First-principles data

| Formula | Symmetry | System | Functional | Remark | Result | experiment |
|---|---|---|---|---|---|---|
| Sr6YMnB6O18 | #2 | temperature: 300, mass of: Sr, mass: 137.3 | Boltzmann equation in r2SCAN+U, with Sr's mass set to 137.3 | - | r2SCAN+U BTE mode-averaged phonon linewidth normalized by frequency at room temperature with mass substitution on one element 2.80 %; relative coherence contribution to the lattice thermal conductivity at room temperature (BTE, r2SCAN+U, mass of one element modified) 18.17 %; relative contribution of four-phonon processes to the scattering of heat-carrying modes at room temperature, from the r²SCAN+U Boltzmann transport equation with the atomic mass of one element modified 8.3 %; mean free path above which phonons carry half of the heat at room temperature (Boltzmann transport equation, r²SCAN+U, altered mass for one element) 29.2 nm | - |
| KNbO2(SeO4)·H2O | P21/c | temperature: 300, mass of: Nb, mass: 50.9 | Boltzmann equation in r2SCAN, with Nb's mass set to 50.9 | - | off-diagonal share of the phonon thermal conductivity at room temperature from r2SCAN Boltzmann transport with one atomic species assigned a different mass 40.00 %; four-phonon contribution to the total scattering rate of heat-carrying phonons at room temperature with one element's mass modified (BTE, r2SCAN) 24.0 %; phonon mean free path at 50% cumulative lattice thermal conductivity at room temperature (BTE, r2SCAN, one element's mass changed) 11.9 nm; a-axis lattice thermal conductivity κ_lat at room temperature with mass substitution on one element (r2SCAN, phonon BTE) 1.30 W/m·K; phonon thermal conductivity along the b axis at room temperature from r²SCAN Boltzmann transport calculations with the mass of one atomic species modified 1.31 W/m·K; κ_ph ∥ c (300 K, phonon BTE, DFT-r2SCAN, modified mass for one element) 1.30 W/m·K | - |
| FeY2C2 | #62 | - | r2SCAN | - | R(58.4 nm) from TDDFT 1.92 %; R(30.4 nm) from TDDFT 3.11 %; 1/α at 58.4 nm (TDDFT) 20.6 nm; 1/α at 30.4 nm (TDDFT) 15.3 nm | - |
| CuGd3O6 | #2 | temperature: 300, grain: 50 | r2SCAN+U | - | four-phonon contribution to the total scattering rate of heat-carrying phonons at room temperature (BTE, r2SCAN+U) 13.5 %; r2SCAN+U BTE phonon MFP at 50% thermal conductivity accumulation at room temperature 16.6 nm; proportion of r2SCAN+U κ_lat remaining with grain-boundary scattering in 50 nm grains at room temperature 69.3 % | - |
| CaBa3Si8(21-31) | #155 | - | r2SCAN | - | specific surface energy 0.73 J m⁻² | - |
| Bi2GeTe4 | #166 | temperature: 300 | Boltzmann equation in the hybrid HSE06+D3 | - | HSE06-BTE ⟨κ_l⟩ at room temperature 1.23 W/m·K; lattice thermal conductivity along the least conductive direction at room temperature (BTE, HSE06) 0.88 W/m·K; max/min LTC anisotropy at room temperature (DFT-HSE06 + BTE) 1.60; avg. phonon linewidth/frequency (300 K, BTE, HSE06) 3.40 %; relative coherence contribution to the lattice thermal conductivity at room temperature (BTE, HSE06) 16.00 % | thermal conductivity 0.45 W/(m K) (295 K, less the electrons' part, lattice part quoted from Chen et al.) |
| Al4Sr | #139 | - | r2SCAN | - | rms Fermi velocity 8.22 10⁵ m/s; Drude plasma frequency for E ∥ a 5.06 eV; unscreened plasma frequency along b 5.06 eV; c-axis plasma frequency 2.43 eV | - |
| Sn2MgO5 | #63 | - | r2SCANh | - | ε(0) 9.1 | - |
| BeAg2GeO4 | #82 | - | r2SCAN | - | crystallographic density D_x 6.37 g/cm³; energy relative to competing phases 19 meV atom⁻¹; E_coh 4.57 eV per atom | - |
| SrGeSe2 | #14 | temperature: 300, mass of: Ge, mass: 207.2 | Boltzmann equation in r2SCAN+rVV10, with Ge's mass set to 207.2 | - | directionally averaged κ_L at room temperature from the r2SCAN phonon BTE with one element's mass altered 1.91 W/m·K; largest principal value of the r2SCAN BTE lattice thermal conductivity tensor at room temperature with the mass of one element artificially altered 2.65 W/m·K; minimum over directions of the lattice thermal conductivity κ_l at room temperature from r2SCAN Boltzmann transport with mass substitution on one element 1.21 W/m·K; r2SCAN-BTE phonon thermal conductivity anisotropy factor (highest/lowest direction) at room temperature after changing the atomic mass of one element 2.19; direction-averaged κ_L at room temperature without isotope scattering (r2SCAN phonon BTE, modified atomic mass for one element) 1.94 W/m·K; average frequency-normalised phonon broadening at room temperature from Boltzmann transport in r2SCAN with a modified mass for one element 1.65 % | - |
| AgTbOS | #129 | - | r2SCAN | 4f moments left out | net magnetization 0.00 μB/atom | - |
| InCuSeS | #24 | - | Boltzmann equation in r2SCAN | - | wave-like tunneling fraction of the lattice thermal conductivity at room temperature calculated with r2SCAN 1.69 %; max-to-min anisotropy ratio of the phonon thermal conductivity at room temperature from r²SCAN BTE calculations 1.06; lowest principal lattice thermal conductivity at room temperature from the phonon Boltzmann equation with r2SCAN force constants 6.12 W/m·K; mean relative phonon linewidth at room temperature (r2SCAN) 2.9 %; Tr(κ_L)/3 at room temperature from DFT (r2SCAN) and the Boltzmann transport equation 6.32 W/m·K | - |
| PtSbTe | #156 | spin-orbit: if heavy | the Boltzmann equation for a metal (r2SCAN, scaled by Ziman's formula, with PBEsol's spin-orbit correction) | - | ρ_ph(77 K) from Ziman's formula (r2SCAN, with any SOC correction) 4.50 μΩ·cm | - |
| Mg3Ga2Se6 | C2 | temperature: 300 | r2SCAN | - | highest principal lattice thermal conductivity (LTC) at room temperature from an r2SCAN phonon BTE calculation 7.61 W/m·K; isotopically pure average lattice thermal conductivity at room temperature (r2SCAN, BTE) 6.72 W/m·K; four-phonon scattering fraction for heat-carrying modes at room temperature from the Boltzmann transport equation with r2SCAN 8.0 %; r2SCAN BTE mean free path Λ_50 at 50% thermal conductivity accumulation at room temperature 90.7 nm; κ_L along a at room temperature (BTE, r2SCAN) 5.79 W/m·K; κ_lat,b (300 K, BTE, r2SCAN) 6.36 W/m·K | - |
| MoBi6O12 | #148 | - | r2SCAN | - | formation energy per atom -1.48 eV per atom | - |
| Tb2MgTiO6 | P21/c | - | r2SCANh | without LO-TO splitting | maximum zone-center phonon frequency (no LO-TO splitting) 716 cm^-1 | - |
| kesterite ZnAg2GeS4 | #82 | - | r2SCAN, quasi-harmonic to first order | - | α_V/3 at room temperature (r2SCAN) 7.3 ×10⁻⁶ K⁻¹; mean linear CTE (300–1000 K, r2SCAN) 8.1 ×10⁻⁶ K⁻¹; Grüneisen γ (300 K, r²SCAN) 0.81; α_V B_T (300 K, r²SCAN) 1.42 MPa/K | - |
| Na3InS3 | C2/c | - | r2SCAN | - | formation energy per atom -1.19 eV per atom | - |
| magnesium dodecaboride | #225 | - | HSE06 | - | calculated min. direct gap 1.91 eV | - |
| Mo2YSbO9 | #15 | - | r2SCAN+rVV10 | - | crystallographic density D_x 4.58 g/cm³; E_coh 5.85 eV per atom | - |
| magnesium hydroxide chloride | #186 | - | HSE06+D3 | with a line 85% as strong at 380 cm⁻¹ | frequency ω of the mode with the highest IR intensity at the HSE06 level 738 cm^-1 | - |
| InHg8(13-1) | #12 | - | r2SCAN+rVV10 | - | electron work function 4.37 eV | - |
| HgCu4Y | #216 | - | r2SCAN | - | atomic volume 15.2 Å³ per atom | - |
| ZnBeSe2 | I-42d | - | HSE06 | - | calculated bandgap energy 3.60 eV | - |
| Al3Ca2Ge | #166 | - | phonons alone in r2SCAN, at 300 K | - | electron mean free path λ (300 K) 8.6 nm; phonon contribution to the electrical resistivity at room temperature 19.18 μΩ·cm | - |
| Cu2Ni4Sr3P6 | #71 | - | r2SCAN | - | atomic volume 16.6 Å³ per atom | - |
| CdAg2SiS4 | #7 | temperature: 600, bands: hse06, carriers: electrons, doping: 19 | perturbation theory (r2SCAN) | - | optical dielectric constant (AMSET input) 5.8 | - |
| AuK2P | #63 | - | full matrix elements in PBEsol, on HSE06's bands | - | μ_e from full e–ph matrix elements 87 cm²/Vs | - |
| ULu2O6(30-32) | #150 | - | r2SCAN | - | specific surface energy 1.15 J m⁻² | - |
| Ti5N2 | C2/c | - | isotropic Eliashberg theory in r2SCAN | - | superconducting transition temperature from isotropic Eliashberg theory 0.2 K | - |
| NiNd2Sb4 | #115 | - | r2SCAN | 4f levels left out | calculated bandgap energy 0.00 eV | - |
| orthorhombic AlNbTi2 | - | - | isotropic Eliashberg theory in r2SCAN | - | superconducting transition temperature from isotropic Eliashberg theory 1.1 K | - |